Formula	Symmetry	experiment	Theory	Remark	Result
cubic WRu	Pm-3m	WRu (phase not stated): band gap 0 eV (a metal, no gap)	PBEsol+SOC	-	computed bandgap energy 0.0 eV
cubic VMoIr6	Fm-3m	-	revTPSS	doubtful: it includes the strain energy of another functional's geometry	enthalpy of formation -0.4 eV atom⁻¹
tetragonal perovskite lead titanate	-	volume 12.67 Å³/atom (158 K, diffraction)	PET-OMAD-S (machine-learned potential)	-	atomic volume 13 A^3/atom
hexagonal Mo4ZnAlC2	P-6m2	-	GGA-PBEsol	-	bulk modulus B0 205 GPa